Calculated properties

* orthorhombic C₄H₁₂Si (Pnma, #62), 6 GPa: HSE06+D3 longest C–neighbour distance in the first coordination sphere 1.086 Å, change in cell volume -26.59 %
* Sc2IrAgAl4 (Amm2), -1.5% biaxial strain in the (010) plane, other dimensions held: LDA mean density of states in a window of roughly ±0.2 eV centred on EF 0.466 states/eV per atom
* orthorhombic W₃VSe₈ (Pmm2, #25), (010) biaxial strain, ε = -0.5%: rev-vdW-DF2 mean density of states in a window of roughly ±0.4 eV centred on EF 0.354 states/eV per atom, E(ε) − E(0) 0.725 meV per atom, half-trace of the in-plane stress tensor (compression negative) -1.079 GPa
* orthorhombic HfSrO₃ (Cmcm, #63), +2% [100] uniaxial strain: GLLB-SC theoretical direct gap Eg,dir 7.652 eV [observed: HfSrO3 (Pnma): band gap 6.1 eV (film, spectroscopic ellipsometry)]
* monoclinic CoZr₂Ge₂ (C2/m, #12): PBEsol E_f -0.8 eV atom⁻¹
* monoclinic Ti₂SnBaO₆ (Cm, #8): GW (G0W0@PBEsol) theoretical band gap 3.3 eV
* Mo3ReS6Te2 (Imm2), +1.5% biaxial strain in the (010) plane, other dimensions held: r2SCAN+D3(BJ) theoretical band gap 0.0 eV
* monoclinic Zn₃BeHg₂Mg₂S₈ (Pm, #6): r2SCAN harmonic mean of the directional hole effective masses 0.576 mₑ, optical transition energy (median) 6.555 eV
* cubic AuSb₂ (Fm3̄m, #225): AM05 mean density of states in a window of roughly ±0.2 eV centred on EF 0.328 states/eV per atom, avg. Fermi velocity vF 11.19 10⁵ m/s
* trigonal Co₄SrBaO₈ (P3̄1m, #162): PBEsol (remark: not the ground state) mean density of states in a window of roughly ±0.4 eV centred on EF 0.748 states/eV per atom, near-EF spin polarization -1.30 %, highest spin magnetic moment among all atomic sites 1.190 μ_B
* monoclinic Ca₆LiNa₂N₃Se₃ (C2/m, #12), (100) biaxial strain, ε = -1.5%: r2SCAN average volume per atom 19 Å^3/atom
* trigonal Ga₆TeSe₂S₃ (P3m1, #156): HSE06+D3 theoretical direct gap Eg,dir 0.865 eV